First-principles data

HfTi2NiSi4 (#6) by LAK => DOS within ~0.2 eV of EF 0.462 states/eV per atom
Li2SiO3 (#36), ε_biax = -2.4% in the (001) plane by DFT (PBEsol) => volume 9.5 Å³ per atom; vs expt.: unstrained Li2SiO3 (Cmc21): volume 9.84 Å³/atom (diffraction)
Ta3VC4 (#65) by LDA (VWN) => calculated Eg 0.00 eV
Sr2ZnMoO6 (#225) by LDA (VWN) (remark: doubtful) => hole effective mass (harmonic mean over directions) 0.711 m₀
SnSi4C5 (#160) by DFT (PBEsol) => volume 11.4 Å³ per atom
CoNi2Si6 (#71), ε_biax = -2.4% in the (001) plane by DFT (PBE) => DOS within ~0.2 eV of EF 0.137 states/eV per atom
CoRuAl2 (#123), +3% uniaxial strain parallel to [001] by DFT (PBEsol) => DOS within ~0.2 eV of EF 0.535 states/eV per atom, mean Fermi speed 4.068 10⁵ m/s, elastic strain energy 8.216 meV/atom, uniaxial stress (+ tensile, − compressive) 6.794 GPa
KAgO (#139) by DFT (PBEsol) => calculated density 4.172 g cm⁻³, average nearest-neighbour interatomic distance 2.245 Å, lattice parameter a 9.760 Å, length of lattice vector c 5.447 Å, ⟨d⟩ from the K site to its 4 NNs 2.700 Å; vs expt.: a = 9.925, c = 5.458 Å; KAgO (tetragonal, I-4): density 4.04 g/cm³ (X-ray density)
LiNbSO (#25) by MACE-MPA-0 (machine-learned potential) => volume 16.0 Å³ per atom
CaCdZn2O4 (Amm2), +1.5% biaxial strain in the (010) plane by vdW-DF-C09 => volume 14.7 Å³ per atom
HfTiSi2O8 (#47), ε_biax = -4.5% in the (010) plane by DFT (PBEsol) => volume 9.0 Å³ per atom
NbWSe4 (#187), ε_biax = -3.6% in the (0001) plane by PBE+D3(BJ) => strain perpendicular to the (0001) plane 1.413 %
K4ZnBiAs (#160), ε_biax = -0.5% in the (10-10) plane by DFT (PBE) => calculated Eg 0.50 eV
SnSi2O6 (C222), -1.5% biaxial strain in the (100) plane by PW91 => calculated Eg (direct) 3.307 eV
Pb3Si3N8 (#6) by DFT (PBEsol) => volume 13.8 Å³ per atom
Y2O3 (#167), using the In2O3 cell parameters by HSE06 hybrid DFT => calculated Eg (direct) 6.759 eV; vs expt.: unstrained Y2O3 (cubic, Ia-3): band gap 5.6 eV
NbTaC2 (R3m) by PET-OMAD-S (machine-learned potential) (remark: without LO-TO splitting) => maximum zone-center phonon frequency (no LO-TO splitting) 654 cm-1
GaAlAsSb (Pmm2), -1% uniaxial strain along [100] by DFT (PBE) => volume 26.7 Å³ per atom
Sb2Se3, sheet by HSE06 hybrid DFT => IP 5.65 eV
Al2PSb (#115), -1.2% uniaxial strain parallel to [100] by rev-vdW-DF2 => lowest optical phonon frequency at Γ (imaginary shown as negative) 95.81 cm-1
tetragonal HfO2, ε_biax = +0.8% in the (001) plane by PBE0@PBE => calculated Eg 7.17 eV; vs expt.: unstrained HfO2 (monoclinic, P21/c): band gap 5.7 eV
Re2SSe3, 2D form, using the W2SSe3 cell parameters by DFT-LDA (remark: doubtful) => work function φ 4.79 eV
Sc2InAlO6 (#146) by DFT (PBEsol) => calculated Eg (direct) 3.756 eV
TaV5C4Si2 (P-3m1) by PET-OMat-S (machine-learned potential) => VRH shear modulus G 132.9 GPa, Hill-averaged Young's modulus 331.2 GPa, elastic modulus C11 373.5 GPa, elastic modulus C12 117.2 GPa, elastic modulus C13 157.3 GPa, elastic modulus C33 348.7 GPa